First-principles data

With GGA-PBEsol, we obtain for IrRhPd2 in C2/m (ε_[001] = -2%, uniaxial) a lattice constant a of 9.023 Å, a lattice constant b of 2.738 Å, a lattice constant c of 4.605 Å, a density of 15.07 g/cm³, a mean distance to the nearest neighbour of 2.676 Å and a shortest distance from Pd to its first shell of neighbours of 2.674 Å.
With GGA-PBE, we obtain for Li2Cu3F6 in C2/m a volume of 12.6 Å³/atom.
Calculations on Ni3GaBi in P-6m2 with r2SCAN+rVV10 (remark: doubtful: it includes the strain energy of another functional's geometry) yield a formation energy of 0.10 eV/atom.
Calculations on orthorhombic zinc monoantimonide (ε_[100] = -1%, uniaxial) with r²SCAN yield a calculated band gap of 0.34 eV. When unstrained ZnSb (orthorhombic, Pbca) is measured, the band gap is 0.5 eV (indirect).
With GGA-PBEsol, we obtain for ordered AgGa0.5Al0.5S2 in I-4 a bulk modulus of 74 GPa.
Calculations on lithium antimonide in Fm-3m ((111) in-plane biaxial strain of +2.4%) with GGA-PBE (remark: without LO-TO splitting) yield a highest zone-center phonon of 333 cm-1.
With r²SCAN, we obtain for MnFe3B4 in Pm ((001) in-plane biaxial strain of -1%) a calculated band gap of 0.00 eV.
With GGA-PBEsol, we obtain for LiSnH3 in P4mm a volume of 17.9 Å³/atom.
With GGA-PBE, we obtain for ScInO3 in P63/mmc a calculated smallest direct gap of 2.394 eV.
With GGA-PBEsol, we obtain for half-Heusler HfPtGe in F-43m a bulk modulus of 165 GPa.
Calculations on MoCrO5S in Pm with LDA (remark: doubtful: it relaxed to a cell whose proportions differ from the given one's by over 8%) yield a calculated smallest direct gap of 1.126 eV.
With GGA-PBE, we obtain for YZnIn in Imma (-3% uniaxial strain along [010]) a density of states within about 0.2 eV of the Fermi level of 0.863 states/eV per atom, an energy relative to the unstrained cell of 6.859 meV/atom and a uniaxial stress, positive in tension of -2.974 GPa.
Calculations on LiCd3 in P63/mmc with PET-OMat-S (machine-learned potential) yield a volume of 20.4 Å³/atom.
Calculations on BaFe2P2O8 in P-1 (under uniaxial strain of +2.4% in the [010] direction, other dimensions fixed) with r²SCAN yield a largest spin moment on one atom of 3.653 μB, an energy relative to the unstrained cell of 3.623 meV/atom and a uniaxial stress, positive in tension of 4.379 GPa. Measurements on unstrained BaFe2P2O8 (R-3) find an ordered moment of 5 μB (for Fe, powder neutron diffraction).
Calculations on ordered W0.5Mo0.5 in Cmmm ((001) in-plane biaxial strain of -1.2%) with RPBE yield a calculated band gap of 0.00 eV.
Calculations on ordered Hf0.5Ti0.5Si in P21/m (shear strain of +1.12% between the [010] and [100] directions) with GGA-PBE yield a density of states within about 0.2 eV of the Fermi level of 0.283 states/eV per atom, an energy relative to the unstrained cell of 0.536 meV/atom and a shear stress of 0.933 GPa.
Calculations on theta-alumina (ε_[010] = +1.6%, uniaxial) with BLYP+D3(BJ) yield an electron effective mass of 0.40 m_e.
With LDA, we obtain for ordered In0.5Al0.5P in R3m (under uniaxial strain of +2.4% in the [11-20] direction, other dimensions fixed) an electron effective mass of 0.37 m_e.
With GGA-PBE, we obtain for La2RuAlO6 in I4/m (ε_[001] = -2.4%, uniaxial) a magnetic moment of 0.10 μB/atom.
Calculations on orthorhombic platinum monogermanide ((001) in-plane biaxial strain of -2.4%) with LDA yield a density of states within about 0.2 eV of the Fermi level of 0.259 states/eV per atom.
With PET-OMAD-S (machine-learned potential), we obtain for ordered In0.6Al0.4As0.8Sb0.2 in Cm a volume of 27.2 Å³/atom.
With MACE-MPA-0 (machine-learned potential), we obtain for LiNbSO in Pmm2 a shear modulus (Hill average) of 26.57 GPa, a Young's modulus (Hill average) of 71.91 GPa, a Poisson's ratio (Hill average) of 0.353, a longitudinal speed of sound in a polycrystal of 5.522 km/s, a transverse speed of sound in a polycrystal of 2.629 km/s and an elastic Debye temperature of 349.6 K.
With LDA, we obtain for AuCu2 in P-3m1 (ε_[0001] = -2%, uniaxial) a mean transverse strain of 0.663 %.
With PET-OMat-S (machine-learned potential), we obtain for CsFe2SiAs in I4mm ((001) in-plane biaxial strain of +1%) (remark: doubtful: it relaxed to a cell whose proportions differ from the given one's by over 8%) a volume of 22.7 Å³/atom.
With r²SCAN, we obtain for ordered Sr0.5Ca0.5O in R-3m (ε_[0001] = +1.2%, uniaxial) a volume of 15.5 Å³/atom.
Calculations on Ba3SnTi2O9 in P4/mmm with PBEsol+U yield a calculated smallest direct gap of 2.367 eV.
With GGA-PBE, we obtain for NdLa in R-3m ((0001) in-plane biaxial strain of +1.5%) a volume of 36.2 Å³/atom.
With GLLB-SC, we obtain for ordered In0.5Al0.5N in R-3m ((0001) in-plane biaxial strain of -0.5%) a calculated band gap of 3.25 eV. Experiment gives In0.5Al0.5N (alloy, wurtzite, P63mc) an optical gap of 2.56 eV (film, sputtered on sapphire, degenerate n-type 10^20-10^21 cm-3, Burstein-Moss shifted).
Calculations on an atomically thin sheet of indium monosulfide (in-plane uniaxial ε = +1.5%, ⊥ shortest lattice translation, other dimensions kept constant) with GGA-PBE yield a calculated band gap of 1.87 eV.
With GGA-PBEsol, we obtain for RhPtO4 in Pmmm ((001) in-plane biaxial strain of -2.4%) a calculated band gap of 0.00 eV.
Calculations on ordered Ta0.5Nb2.5Mo3Al2 in C2 ((001) in-plane biaxial strain of -2.4%) with SevenNet-l3i5 (machine-learned potential) yield an energy relative to the unstrained cell of 22.54 meV/atom and a mean in-plane stress, positive in tension of -9.434 GPa.
With GGA-PBEsol, we obtain for strontium magnesium tungstate in P4/mcc a volume of 12.5 Å³/atom.